GGA-PBEsol run on AgPdHfSi2 (space group I-4m2, No. 119) finished: cell volume per atom = 16 Å³/atom
GGA-PBEsol run on K4OBrI (space group I4mm, No. 107) finished: cell volume per atom = 32 Å³/atom
PET-OMAD-S+D3(BJ) (machine-learned potential) run on Ga2SeS (space group R3m) finished: cell volume per atom = 21 Å³/atom
rVV10 run on LaHBrI (space group P6_3mc, No. 186) finished: cell volume per atom = 28 Å³/atom
r²SCAN+SOC run on copper germanium telluride (space group Imm2, No. 44), uniaxial strain ε = -2.25% along [001] finished: cell volume per atom = 27 Å³/atom
PET-OMat-S (machine-learned potential) run on Pd5FePt2 (space group I4/mmm, No. 139) finished: cell volume per atom = 15 Å³/atom
r²SCAN run on Ga2In3As2Sb3 (space group R3m, No. 160) finished: cell volume per atom = 30 Å³/atom
GGA-PBEsol run on Pt2TiZrSi2 (space group P-4m2, No. 115) finished: cell volume per atom = 18 Å³/atom
r²SCAN+D3(BJ) run on K2RbP (space group Fm-3m, No. 225) finished: cell volume per atom = 31 Å³/atom
r²SCAN run on Y2PTe (space group R-3m, No. 166) finished: cell volume per atom = 26 Å³/atom
SCAN+rVV10 run on tin(IV) selenide (space group R-3m, No. 166) finished: cell volume per atom = 27 Å³/atom [lab value: SnSe2 (P-3m1): volume 25.73 Å³/atom (diffraction)]
GGA-PBEsol run on CuAg3Cl4 (space group I-42m, No. 121), under biaxial strain of +2.4% in the (100) plane finished: cell volume per atom = 24 Å³/atom